Simulation summary

| compound | space group | system | functional | mean atomic volume [Å^3/atom] | experiment |
|---|---|---|---|---|---|
| K2TeBrF6 | Fm-3m | at a pressure of 2 GPa | MACE-MPA-0 (machine-learned potential) | 21.4 | - |
| scandium nitride (ScN) | P-6m2 | - | MACE-MPA-0 (machine-learned potential) | 12.1 | ScN (Fm-3m): volume = 11.46 Å³/atom (diffraction) |
| intermetallic HgBaBi | P-6m2 | - | DFT (LDA) | 33.6 | - |
| Pd5SiSn | R3m | at a pressure of 4 GPa | PET-MAD-S 1.6 (machine-learned potential) | 15.4 | - |